At the HSE06 hybrid DFT level, Cs2Ag2MnBr6 in R-3m shows a computed electronic band gap of 2.8 eV.
According to r2SCAN meta-GGA, B6 Nb1 V2 in P6/mmm, hexagonal has a computed electronic band gap of 0.0 eV.
Experimentally, TiSe2 (1T, normal state (1x1x1), P-3m1) has a band gap of 0.08 eV (300 K, ARPES). At the HSE06 hybrid DFT level, TiSe2 in Fd-3m shows a computed electronic band gap of 0.0 eV.
At the r2SCAN meta-GGA level, Bi2 O6 Sn1 Zn1 in P21/c, monoclinic shows a computed electronic band gap of 3.4 eV.
According to r2SCAN meta-GGA, La1 Rh2 Ti2 in I4/mmm, tetragonal has a computed electronic band gap of 0.0 eV.
According to HSE06 hybrid DFT, Gd3CmZr4O14 in R-3m, rhombohedral has a computed electronic band gap of 4.2 eV.
According to HSE06 hybrid DFT, Be1 Fe2 Si1 in I4/mmm, tetragonal has a computed electronic band gap of 0.0 eV.
At the HSE06 hybrid DFT level, ordered CsNa0.5Li0.5Te in P-4m2, tetragonal shows a computed electronic band gap of 3.0 eV.
According to HSE06 hybrid DFT, Br4 Cl2 K2 Pu1 in C2/m, monoclinic has a computed electronic band gap of 2.2 eV.
Experimentally, O3 Ru1 Sr1 (phase not stated) has a band gap of 0 eV (metallic, no gap). According to HSE06 hybrid DFT, O3 Ru1 Sr1 in P63mc, hexagonal has a computed electronic band gap of 1.3 eV.
At the r2SCAN meta-GGA level, RbNa2HgF8 in P-1 shows a computed electronic band gap of 1.3 eV.
According to HSE06 hybrid DFT, MgCoBO4 in Pnma has a computed electronic band gap of 4.4 eV.